{"formula": "YSi", "sg": "Fm-3m", "xc": "GGA-PBE", "computed energy band gap [eV]": 0.00, "experimental value": "YSi (Cmcm): band gap = 0 eV (metallic, no gap)"}
{"formula": "V2O5", "sg": "P21", "xc": "r2SCAN meta-GGA", "formation enthalpy [eV per atom]": -2.41, "experimental value": "V2O5 (Pmmn): formation enthalpy = -1600 kJ/mol (298 K)"}
{"formula": "Mn(BF4)F", "sg": "P4/n", "xc": "r2SCAN+U+rVV10", "computed energy band gap [eV]": 5.00}
{"formula": "B2 RbCl", "xc": "r2SCAN meta-GGA", "formation enthalpy [eV per atom]": -2.20, "experimental value": "RbCl (Fm-3m): formation enthalpy = -430.5 kJ/mol, or -2.231 eV/atom (298 K)"}
{"formula": "CsCuO", "sg": "Cmcm", "xc": "r2SCAN meta-GGA", "mass per unit volume [g/cm³]": 4.51, "energy relative to competing phases [meV/atom]": -57, "cohesive energy per atom [eV per atom]": 3.54}
{"formula": "WLa3N5", "sg": "I4/mcm", "xc": "r2SCAN meta-GGA", "computed smallest direct band-gap energy E_g,dir [eV]": 1.11}
{"formula": "BeNi8ThSi4", "sg": "I4/mcm", "xc": "GGA-PBEsol", "mass per unit volume [g/cm³]": 8.22, "electronic density of states at the Fermi level N(E_F) [per eV per atom]": 0.71}
{"formula": "AlCsF4", "sg": "I-42m", "xc": "GGA-PBE", "mean atomic volume [Å3/atom]": 24.6, "experimental value": "AlCsF4 (P-62m): volume = 16.12 Å³/atom (diffraction)"}
{"formula": "GdOF", "sg": "Pnma", "xc": "a learned potential, on a structure that the potential relaxed and DFT didn't", "V_MLIP (MLIP-relaxed geometry, not DFT-relaxed) [Å3/atom]": 12.21, "MLFF formation energy E_form of the MLFF-optimised structure without DFT re-optimisation [eV per atom]": -4.053, "MLP-predicted formation energy with respect to competing phases for a structure relaxed by the MLP only, without DFT [meV/atom]": 91, "experimental value": "GdOF (R-3m): formation enthalpy = -1201 kJ/mol (powder, 298 K, oxide melt drop solution calorimetry)"}
{"formula": "Cu4SiAs3P5", "sg": "P-1", "xc": "HSE06 hybrid DFT", "computed smallest direct band-gap energy E_g,dir [eV]": 1.79, "mass per unit volume [g/cm³]": 4.80, "energy relative to competing phases [meV/atom]": 23}
{"formula": "Hf2LuCsO6", "sg": "P-3m1", "xc": "DD-r2SCANH with spin-orbit coupling", "energy by which the lowest direct gap exceeds the band gap with the DD-r2SCANH functional [eV]": 0.19}
{"formula": "Lu2NbO5(OH)", "sg": "Cc", "xc": "r2SCAN meta-GGA", "magnetic moment per atom [Bohr magnetons per atom]": 0.00}
{"formula": "BaTb2NiO5", "sg": "Immm", "xc": "r2SCAN+rVV10", "remark": "4f moments left out", "max. atomic moment [Bohr magnetons]": 1.53, "net magnetization [T]": 0.00, "magnetic energy difference ΔE = E_other − E_FM (lowest-energy other order) [meV per magnetic atom]": -90}
{"formula": "Cr2Al2Bi2O9", "sg": "Pbam", "xc": "r2SCAN meta-GGA", "formation enthalpy [eV per atom]": -2.36}
{"formula": "ZnAl2S4", "sg": "Fd-3m", "xc": "HSEsol", "formation enthalpy [eV per atom]": -1.21}
{"formula": "Ni8V", "sg": "I4/mmm", "xc": "GGA-PBE", "shear modulus μ [GPa]": 92, "E [GPa]": 241}
{"formula": "Rb3Sb2Br9", "sg": "P-3m1", "xc": "HSE06 hybrid DFT", "computed energy band gap [eV]": 2.33, "experimental value": "optical gap = 2.48 eV (at an unstated temperature)"}
{"formula": "EuB3C3", "sg": "Pm-3n", "xc": "GGA-PBE", "shear modulus μ [GPa]": 113, "E [GPa]": 292}
{"formula": "RhCoNb2B2", "sg": "P21/m", "xc": "r2SCAN meta-GGA", "shear modulus μ [GPa]": 138, "E [GPa]": 356}
{"formula": "GaTeI7", "sg": "Cm", "xc": "HSE06 hybrid DFT", "computed energy band gap [eV]": 1.71}
{"formula": "AuCsCl3", "sg": "C2/m", "xc": "r2SCAN+rVV10", "computed energy band gap [eV]": 1.27}
{"formula": "BiNaK2O4", "sg": "P2/c", "xc": "r2SCAN meta-GGA", "magnetic moment per atom [Bohr magnetons per atom]": 0.00}
{"formula": "InIr2Th", "sg": "P63/mmc", "xc": "r2SCAN meta-GGA", "formation enthalpy [eV per atom]": -0.65}
{"formula": "Ga2Eu", "sg": "Imma", "xc": "r2SCAN meta-GGA", "mean atomic volume [Å3/atom]": 21.9, "experimental value": "volume = 22.42 Å³/atom (diffraction)"}
{"formula": "TaCs3Te4", "sg": "Cmc21", "xc": "GGA-PBE", "computed energy band gap [eV]": 1.66}
{"formula": "Be4Rh3", "sg": "C2/m", "xc": "r2SCAN meta-GGA", "mass per unit volume [g/cm³]": 7.98, "energy relative to competing phases [meV/atom]": 12, "cohesive energy per atom [eV per atom]": 5.14, "electronic density of states at the Fermi level N(E_F) [per eV per atom]": 0.24}
{"formula": "CeNb4Ru5", "sg": "P4/m", "xc": "GGA-PBE", "formation enthalpy [eV per atom]": -0.18}
{"formula": "Mn5Ni2O12", "sg": "R-3", "xc": "GGA-PBE", "mass per unit volume [g/cm³]": 5.48, "energy relative to competing phases [meV/atom]": 27, "cohesive energy per atom [eV per atom]": 4.98}
{"formula": "NbTaC2", "sg": "P63/mmc", "xc": "r2SCAN meta-GGA", "mean atomic volume [Å3/atom]": 11.2}
{"formula": "LaZrZn7", "sg": "R-3m", "xc": "r2SCAN meta-GGA", "formation enthalpy [eV per atom]": -0.35}
{"formula": "LiRuO3", "sg": "R-3", "xc": "r2SCAN meta-GGA", "magnetization μ_0M (r2SCAN) [T]": 0.00}
{"formula": "IrSbAs", "sg": "P21/c", "xc": "r2SCAN+rVV10", "mass per unit volume [g/cm³]": 10.92, "energy relative to competing phases [meV/atom]": -30, "cohesive energy per atom [eV per atom]": 5.01, "experimental value": "density = 11.04 g/cm³ (arsenopyrite, 298 K)"}